BLYP predicts that magnesium telluride [No. 59] has a theoretical smallest valence-to-conduction band gap at the same k-point of 2.196 eV. As measured, MgTe (F-43m) has a band gap of 3.6 eV.